compound  space group  measured  method  volume per atom [A^3/atom]
HfNi₉Al₂  P4/mmm  -  r²SCAN  11.5
In₃VF₆  Pnnm  -  r2SCAN+U  18.3
Ba₃AgIn₃  C2/m  -  r²SCAN  36.6
Zr₂NbGe₂  P4/mbm  -  r²SCAN  18.5
C4H5N3O5  Cmc21  volume = 9.65 Å³/atom (150 K, diffraction)  r2SCAN+rVV10  9.2
Lu₇Pd₂Te₂  Imm2  volume = 25.34 Å³/atom (diffraction)  r²SCAN  25.4
Ba6AgN  R-3  -  r²SCAN  47.1
ZrTa2Ru3  P4/mmm  -  r²SCAN  16.4